Computed values

Crystal, Symmetry, System, Functional, Calculated energy band gap [eV], lab value
NaSi2N3, "Cmc21, No. 36", under uniaxial strain of -0.8% in the [010] direction, DFT-PBE, 4.4, -
Cu4OS, "P-43m, No. 215", under uniaxial strain of +2% in the [111] direction, DFT-PBEsol, 1.1, -
ZnMgSe2, "P3m1, No. 156", -, DFT-PBEsol, 1.6, -
Y4Sc3GaN8, P2/m, -, HSEsol, 1.2, -
LaNbO4, P-4m2, on the lattice of YNbO4, revPBE, 1.1, "unstrained LaNbO4 (monoclinic fergusonite, C2/c): band gap = 4.35 eV (powder, UV-vis diffuse reflectance)"
germanium(IV) nitride, "I-43d, No. 220", -, HSE06@PBE, 3.3, -
CoTaSe2Te2, P-6m2, -, HSE03, 0.0, -
wurtzite ZnS, P63mc, started as wurtzite, MS2, 2.7, "band gap = 3.91 eV (2H, 2 K, gap at Gamma)"